When bixbyite In2O3 (space group Ia-3) (-1% biaxial strain in the (001) plane) is calculated with PET-OMAD-S (machine-learned potential), the mean atomic volume is 13.0 Å^3/atom. As measured, unstrained In2O3 (Ia-3) has a volume of 12.94 Å³/atom (diffraction).
When AgS₂Ti (space group R3m, #160) is calculated with PBEsol, the mean atomic volume is 17.0 Å^3/atom.
When Nb4AsP3 (space group C2) (+1.5% biaxial strain in the (001) plane) is calculated with PBE, the mean atomic volume is 16.8 Å^3/atom.
When potassium tetrachloridoferrate(III) (space group P2₁/c, #14) (ferromagnetic) is calculated with PBEsol, the mean atomic volume is 28.8 Å^3/atom. As measured, KFeCl4 (P21) has a volume of 29.37 Å³/atom (293 K, diffraction).
When MoSSe (space group P3m1, #156) is calculated with PET-OMAD-S+D3(BJ) (machine-learned potential), the mean atomic volume is 17.4 Å^3/atom.
We ran MACE-MPA-0+D3(BJ) (machine-learned potential) on beta-Ge3N4 (space group P63/m) (+3% biaxial strain in the (0001) plane) and found that its mean atomic volume is 13.0 Å^3/atom.
We ran PBEsol on CoCu₆Ni₂Pt₃ (space group Pmm2, #25) (ε_biax = +1.2% in the (100) plane) and found that its mean atomic volume is 12.4 Å^3/atom.
When ordered Cd₀.₅Hg₀.₅Se (space group P4̄m2, #115) is calculated with Stillinger-Weber (force field), the mean atomic volume is 27.9 Å^3/atom.
We ran GFN1-xTB (tight binding) on Sn5Ge3Si4 (space group P3m1) (-1.5% uniaxial strain along [1-100]) and found that its mean atomic volume is 27.0 Å^3/atom.
When ordered CoGe₀.₂₅Si₀.₇₅ (space group R3, #146) (under 8 GPa) is calculated with LDA, the mean atomic volume is 10.4 Å^3/atom.
We ran LDA on wurtzite AlP (space group P63mc) and found that its mean atomic volume is 20.1 Å^3/atom.
We ran PBEsol on ordered Hf₀.₅Zr₀.₂₅Ti₀.₂₅Se₂ (space group I4̄, #82) and found that its mean atomic volume is 22.9 Å^3/atom.